| Crystal | Symmetry | Method | Result | measured |
|---|---|---|---|---|
| Sr3Al4Sn2 | P-62m | DFT (r2SCAN) | incompressibility 45 GPa | - |
| LaRhSe3 | Pnma | DFT (r2SCAN) | bulk modulus divided by modulus of rigidity 2.13; longitudinal wave speed cL 4.40 km s⁻¹; transverse speed of sound 2.36 km s⁻¹; mean acoustic wave velocity 2.64 km s⁻¹; Debye temperature 279 K; κ_min 0.64 W/(m K) | - |
| RbUO3 | Pm-3m | hybrid DFT (HSE06) | max. abs. magnetic moment per U atom (within atomic spheres) 0.91 Bohr magnetons | ordered moment 0.2 μB (for U, roughly, at a low temperature, by neutron diffraction, on a powder) |
| VMn4Co10Si5 | #166 | DFT (r2SCAN) | number of 3d electrons per vanadium atom in filled states 4.0; centre of gravity of the occupied V 3d states with respect to the Fermi energy -2.96 eV; number of 3d electrons per manganese atom in filled states 5.8; centre of gravity of the occupied Mn 3d states with respect to the Fermi energy -2.58 eV; number of 3d electrons per cobalt atom in filled states 8.0; centre of gravity of the occupied Co 3d states with respect to the Fermi energy -2.39 eV | - |
| Pd2SnSb | Pmma | DFT (r2SCAN) | mean Bader charge on palladium atoms -0.52 e; mean Bader charge on tin atoms 0.64 e; mean Bader charge on antimony atoms 0.39 e | - |
| La6AgAl5 | #65 | DFT (r2SCAN) | real part of the dielectric constant at a wavelength of 633 nm -1.9; imaginary relative permittivity (2nk) at 633 nm 23 | - |
| Y4NiIn3 | #123 | DFT (r2SCAN) | formation energy from the elements -0.5 eV per atom | - |
| RuI2Cl2 | #65 | r2SCAN+rVV10 | site-projected magnetic moment of Ru 0.58 Bohr magnetons | - |